First-principles data

Task: estimate the MS0 result for orthorhombic Ga4AlP3As2 (space group Imm2).
Answer: cell volume per atom 21 Å³ per atom

Q: What does BEEF-vdW give for monoclinic CrPt5 (space group Pm)?
A: The electronic density of states near the Fermi level (within about 0.4 eV) is 1.246 states/eV per atom and the largest local spin magnetic moment μ_spin is 2.625 Bohr magnetons.

Task: estimate the HSE result for K3NaAu2As2 (space group Pm) (at 8 GPa).
Answer: computed minimum vertical band gap 1.421 eV

Q: What does GGA-PBEsol give for orthorhombic Rb4ZrTiP4 (space group I222)?
A: The min. optical phonon freq. at Γ (imag. as negative) is 49.81 cm^-1.

Task: estimate the HSE result for tetragonal HgPbSe2 (space group P-4m2).
Answer: computed band gap 1.2 eV

Task: estimate the r²SCAN result for orthorhombic dicobalt boride (space group Fddd) (spins ferromagnetic).
Answer: lattice parameter a 4.074 Å, b lattice parameter 7.211 Å, unit cell dimension c 14.05 Å, calculated density 8.281 g/cm³ and mean nearest-neighbour distance 2.103 Å
Experimentally, Co2B (I4/mcm) has a density of 8100 kg/m³.

Task: estimate the mTASK result for orthorhombic Mg3MnO4 (space group Cmmm) (remark: doubtful).
Answer: directional harmonic mean hole mass ⟨1/mh*⟩⁻¹ 2.747 m0

Task: estimate the GGA-PBEsol result for PtV (space group P4/mmm).
Answer: cell volume per atom 14 Å³ per atom
Experiment gives PtV (P4/mmm) a volume of 14.08 Å³/atom (diffraction).

Q: What does SevenNet-l3i5 (machine-learned potential) give for orthorhombic PbCu3Te2Se2 (space group Fmm2)?
A: The cell volume per atom is 26 Å³ per atom.

Q: What does HSE06+D3(BJ) give for monoclinic VPtS2Se2 (space group Pm) (on the lattice of TaPtS2Se2) (remark: doubtful)?
A: The computed band gap is 0.8 eV.

Q: What does GGA-PBEsol give for orthorhombic FeCo2 (space group Cmmm) (remark: not the ground state)?
A: The calculated density is 9.408 g/cm³, the mean nearest-neighbour distance is 2.423 Å, the lattice parameter a is 3.470 Å, the b lattice parameter is 10.20 Å, the unit cell dimension c is 3.466 Å and the Co-site bond length averaged over the 12 nearest neighbours is 2.436 Å.

Q: What does DFT-LDA give for orthorhombic Sc4O (space group Cmce)?
A: The electronic density of states near the Fermi level (within about 0.2 eV) is 1.671 states/eV per atom.

Q: What does r²SCAN give for LaYCu4Si4 (space group Cmmm)?
A: The electronic density of states near the Fermi level (within about 0.2 eV) is 0.239 states/eV per atom.

Q: What does HISS give for rhombohedral BaSrHf2O6 (space group R3m) (on the lattice of BaSrTi2O6)?
A: The computed minimum vertical band gap is 6.336 eV.

Task: estimate the GGA-PBEsol result for Sc2RhCoGa4 (space group Amm2).
Answer: heat of formation -0.7 eV atom⁻¹

Task: estimate the RPA@r2SCAN result for orthorhombic V6CrMn (space group Cmmm).
Answer: heat of formation -0.1 eV atom⁻¹

Task: estimate the TPSSh result for monoclinic C8H6Se2 (space group P21/c) (on the lattice of C8H6S2).
Answer: computed band gap 2.9 eV

Q: What does HSE give for cubic NaRhAs (space group P213) (on the lattice of SrRhAs)?
A: The electronic density of states near the Fermi level (within about 0.4 eV) is 0.473 states/eV per atom.

Task: estimate the v2-sregTM result for trigonal Nb4TiSe8Te2 (space group P3m1).
Answer: electronic density of states near the Fermi level (within about 0.4 eV) 0.543 states/eV per atom

Task: estimate the GGA-PBEsol result for Mn3FeB3C (space group Pm) (+0.8% biaxial strain in the (001) plane).
Answer: lattice parameter a 4.027 Å, b lattice parameter 2.909 Å, unit cell dimension c 5.390 Å, calculated density 6.972 g/cm³, mean nearest-neighbour distance 1.933 Å and shortest B nearest-neighbour distance 1.731 Å

Q: What does HSE06+D3 give for tetragonal CH4N2Se (space group P4/nmm)?
A: The lattice parameter a is 5.587 Å, the unit cell dimension c is 6.259 Å, the calculated density is 2.091 g/cm³, the mean nearest-neighbour distance is 1.158 Å, the shortest N nearest-neighbour distance is 1.029 Å and the longest N bond length in the first coordination shell is 1.182 Å.

Q: What does GGA-PBEsol give for orthorhombic Cr2Fe3Sn3 (space group Pmmm)?
A: The cell volume per atom is 15 Å³ per atom.

Q: What does r²SCAN give for tetragonal carbon dioxide (space group P42/mnm) (at 1.5 GPa) (remark: doubtful)?
A: The directional harmonic mean hole mass ⟨1/mh*⟩⁻¹ is 2.424 m0.

Q: What does OFR2 give for orthorhombic Zr2CoNi3Ge3 (space group Amm2) (+2% biaxial strain in the (001) plane, other dimensions held)?
A: The electronic density of states near the Fermi level (within about 0.2 eV) is 0.716 states/eV per atom.